Computed values

boron nitride (BN) (P6$_{3}$/mmc, No. 194) (+0.5% isotropic strain within the (0001) plane) was studied in LDA, where its E$_{strain}$ equals 1.246 meV atom⁻¹ and its mean in-plane normal stress in the tension-positive convention equals 5.613 GPa.
Within MACE-MPA-0 (machine-learned potential), Ge$_{2}$ZrSnO$_{6}$ (Fm$\bar{3}$m, No. 225) is found to have a ΔE$_{f}$ of -1.7 eV atom⁻¹.
silver indium ditelluride (AgInTe$_{2}$) (P$\bar{4}$m2, No. 115) (external pressure of 1 GPa) was studied in LDA, where its computed bandgap equals 0.0 eV. As measured, AgInTe2 (I-42d) at ambient pressure has a band gap of 0.96 eV.
Within WC, Si$_{2}$GeO$_{6}$ (C222, No. 21) is found to have a mean atomic volume of 15 Å³ per atom.
TiTaNb$_{2}$ (Pmmm, No. 47) was studied in GGA-PBE, where its D(E) averaged from about 0.2 eV below to about 0.2 eV above E$_{F}$ equals 1.680 states/eV per atom and its mean magnitude of the group velocity on the Fermi surface equals 3.969 10⁵ m/s.
Sc$_{2}$InGaN$_{4}$ (C2, No. 5) was studied in GGA-PBE, where its mass density equals 5.947 g/cm3, its average nearest-neighbour interatomic distance equals 2.216 Å, its a-axis lattice constant equals 6.391 Å, its cell length b equals 12.82 Å, its unit-cell edge length c equals 5.511 Å and its β (conventional cell) equals 125.1 deg.
Hf$_{2}$GeTiO$_{8}$ (Pm, No. 6) was studied in MACE-MPA-0 (machine-learned potential), where its mean atomic volume equals 12 Å³ per atom.
CaCuSnO$_{4}$ (I4mm, No. 107) was studied in MACE-MPA-0 (machine-learned potential), where its ΔE$_{f}$ equals -1.7 eV atom⁻¹.
Within GGA-PBEsol, NbRu (R-3m) is found to have a D(E) averaged from about 0.2 eV below to about 0.2 eV above E$_{F}$ of 1.240 states/eV per atom and a mean magnitude of the group velocity on the Fermi surface of 4.334 10⁵ m/s.
Within optB86b-vdW, CoIr$_{2}$Si$_{6}$ (P$\bar{3}$m1, No. 164) is found to have a D(E) averaged from about 0.2 eV below to about 0.2 eV above E$_{F}$ of 0.326 states/eV per atom.
Within GGA-PBEsol, a freestanding sheet of WVS2Te2 (+3% biaxial strain in its plane) is found to have a maximum spin magnetic moment on a single atom of 0.000 μB, an E$_{strain}$ of 20.78 meV atom⁻¹ and a mean in-plane 2D stress (positive = tensile) of 3.409 N/m.
Within GGA-PBE, antiperovskite Mn3AlC (Pm-3m) (on the lattice of Mn3GaC) is found to have a net magnetic moment μ of 0.8 μB per atom. When unstrained Mn3AlC (Pm-3m) is measured, the saturation moment per atom is 0.756 μB.
Within PBE+D3(BJ), TiMoTe$_{4}$ (Pmn2$_{1}$, No. 31) is found to have a mean atomic volume of 24 Å³ per atom.
Within LDA, Cs$_{2}$Pt$_{3}$S$_{2}$Se$_{2}$ (Fmm2, No. 42) (uniaxial [100] strain of +3%, laterally clamped) (remark: doubtful) is found to have an effective mass of electrons of 0.95 m₀.
Zr$_{2}$SnSiO$_{8}$ (I$\bar{4}$m2, No. 119) (-1% isotropic strain within the (001) plane) was studied in HSE06@PBE, where its computed bandgap equals 5.2 eV.
TiCrCo4 (F-43m) (-1.5% biaxial strain in the (001) plane) was studied in GGA-PBE, where its mass density equals 7.781 g/cm3, its average nearest-neighbour interatomic distance equals 2.437 Å, its minimum distance from Cr to its nearest neighbors equals 2.714 Å, its first-shell Cr bond distance (max.) equals 2.855 Å and its perpendicular strain ε$_{⊥}$ along the (001) normal equals 1.202 %.
Within PET-OMat-S (machine-learned potential), AlB$_{3}$N$_{2}$P$_{2}$ (P3m1, No. 156) is found to have a mean atomic volume of 10 Å³ per atom.
Within GGA-PBEsol, ZrRu2Nb2N5 (Imm2) (at 5 GPa) is found to have a D(E) averaged from about 0.2 eV below to about 0.2 eV above E$_{F}$ of 0.508 states/eV per atom.
Within PBE+D3(BJ), CuAlI$_{3}$Br (Cm, No. 8) is found to have a ΔE$_{f}$ of -0.7 eV atom⁻¹.
Ag$_{2}$AuSn (Pm, No. 6) was studied in GGA-PBEsol, where its mean Au-site bond distance (CN = 12) equals 2.958 Å.
Within r²SCAN, InLiO (C2/m, No. 12) is found to have a D(E) averaged from about 0.4 eV below to about 0.4 eV above E$_{F}$ of 0.117 states/eV per atom.
Within HSE, a sheet of Re2Se3S (remark: doubtful) is found to have an ionization energy of 5.8 eV.
Lu2Bi2AsCl (P3m1) (at 2 GPa) was studied in PBE+D3(BJ), where its mean atomic volume equals 26 Å³ per atom.
NbMnP (Pnma, No. 62) was studied in LAK, where its net magnetic moment μ equals 0.8 μB per atom.
nickel (Ni) (-0.5% isotropic strain within the (111) plane) was studied in GGA-PBE, where its net magnetic moment μ equals 0.6 μB per atom. In the lab, unstrained Ni (fcc, Fm-3m) shows a saturation moment per atom of 0.6 μB.
Within r²SCAN, V2SnGeH2 (Pmm2) (remark: doubtful: it includes the strain energy of another functional's geometry) is found to have a ΔE$_{f}$ of 0.0 eV atom⁻¹.
Sc$_{2}$InAlN$_{4}$ (Cmmm, No. 65) (uniaxial [100] strain of +2%, laterally clamped) was studied in MACE-MPA-0 (machine-learned potential), where its E$_{strain}$ equals 5.420 meV atom⁻¹ and its axial stress under uniaxial loading (tensile positive) equals 7.564 GPa.
BC$_{2}$N (P222$_{1}$, No. 17) was studied in GW (G0W0@PBEsol), where its computed bandgap equals 3.5 eV. Experiment gives BC2N (phase not stated) a band gap of 2.0 eV.
Within r²SCAN, HfW2MoN4 (P-3m1) (+1.2% biaxial strain in the (11-20) plane) is found to have an a-axis lattice constant of 2.905 Å, a unit-cell edge length c of 11.73 Å, a mass density of 13.66 g/cm3, an average nearest-neighbour interatomic distance of 2.209 Å, a minimum distance from Mo to its nearest neighbors of 2.210 Å and a first-shell Mo bond distance (max.) of 2.213 Å.
Within GGA-PBEsol, WTi$_{3}$Si$_{4}$ (Pmm2, No. 25) (external pressure of 6 GPa) is found to have a computed bandgap of 0.0 eV.
CdAuSb (P4/nmm, No. 129) was studied in LDA, where its a-axis lattice constant equals 5.061 Å, its unit-cell edge length c equals 5.575 Å, its mass density equals 10.03 g/cm3, its average nearest-neighbour interatomic distance equals 2.790 Å, its minimum distance from Sb to its nearest neighbors equals 2.797 Å and its first-shell Sb bond distance (max.) equals 2.992 Å.
PbZnSeTe (R3m, No. 160) was studied in TASK, where its harmonic mean of the directional hole effective masses equals 0.487 m₀.